Simulation summary

Al3GaN4 (space group Pm) was studied in hybrid DFT (HSE06), where its theoretical largest spacing between adjacent energy levels near the Fermi level equals 4.932 eV and its theoretical highest occupied to lowest unoccupied eigenvalue gap equals 4.932 eV. In the lab, Al0.75Ga0.25N (alloy, wurtzite, P63mc) shows a band gap of 5.25 eV (film, 300 K, deep-UV photoluminescence).
Within DFT (PBE), the CdBaPF (100) surface (space group P4/nmm) (10.9 Å film) is found to have an ionization potential (IP) of 3.7 eV.
AlYSc2Si4O14 (space group C2) was studied in DFT (PBE) (remark: doubtful), where its electron effective mass m* equals 6.34 m0.
Within DFT (PBEsol), Sc3TiN4 (space group Pm-3m) is found to have a volume per atom of 11 Å^3/atom.